How well do first-principles methods describe C4H7CdN3O6S (P-1)?

Volume
- calculated, r2SCAN+rVV10: 10.32 Å³/atom
- experiment: 10.89 Å³/atom (298 K, diffraction)